compound & symmetry & case & theory & remark & highest Γ-point phonon frequency [1/cm] & measured \\
\hline
Fe2GaC & C2/m & - & DFT (PBEsol) & not the ground state; doubtful: it relaxed to a cell whose proportions differ from the given one's by over 8%; without LO-TO splitting & 656 & - \\
epsilon-TiO & - & - & DFT (PBEsol) & without LO-TO splitting & 590 & - \\
intermetallic CaNi3Al2 & P6/mmm, no. 191 & - & vdW-DF3-opt1 & without LO-TO splitting & 393 & - \\
strontium calcium bismuth oxide (SrCaBi2O6) & R3, no. 146 & -2.25% biaxial strain in the (10-10) plane & DFT (PBEsol) & without LO-TO splitting & 608 & - \\
intermetallic Ca3Zn & Pm-3m, no. 221 & on the lattice of Ca3Mg & HISS & without LO-TO splitting & 189 & - \\
PbZn4S3Se2 & C2/m, no. 12 & - & PET-MAD-S 1.6 (machine-learned potential) & without LO-TO splitting & 315 & - \\
intermetallic TiRh5 & Cmmm, no. 65 & at 5 GPa & hybrid DFT (HSE06) & without LO-TO splitting & 280 & - \\
Ba2AuCu & R3m & -1.2% uniaxial strain along [1-100] & DFT (PBEsol) & without LO-TO splitting & 153 & - \\
ellisite (Tl3AsS3) & - & - & DFT (PBEsol) & without LO-TO splitting & 342 & highest zone-centre phonon = 357 cm⁻¹ (powder, 77 K, infrared absorption) \\
intermetallic TiPtAg & P4/nmm, no. 129 & - & hybrid DFT (HSE06) & without LO-TO splitting & 270 & - \\
chalcopyrite CuBS2 & - & - & DFT (r2SCAN) & without LO-TO splitting & 653 & - \\
barium yttrium copper selenide (BaYCuSe3) & Cmcm, no. 63 & -2% biaxial strain in the (001) plane & DFT (PBEsol) & without LO-TO splitting & 210 & - \\
TiHfCN & Pmm2, no. 25 & - & MACE-MPA-0 (machine-learned potential) & without LO-TO splitting & 543 & - \\
rubidium gold sulfide (RbAuS) & Cmcm, no. 63 & on the lattice of KAuS & MACE-MPA-0 (machine-learned potential) & doubtful: it relaxed to a cell whose proportions differ from the given one's by over 8%; without LO-TO splitting & 345 & - \\
sodium lithium tin bromide (NaLiSn2Br6) & R3, no. 146 & - & r²SCAN+D3(BJ)-ATM & without LO-TO splitting & 221 & - \\
intermetallic MgNb2Ni3 & P4/mmm, no. 123 & -1.6% biaxial strain in the (001) plane & HSEsol & without LO-TO splitting & 299 & - \\